First-principles data

With DFT (PBE), we obtain for kappa-Al₂O₃ ((010) plane strained biaxially by -2.4%) a volume of 9 Å³ per atom. In the lab, unstrained Al2O3 (Pna21) shows a volume of 8.97 Å³/atom (diffraction).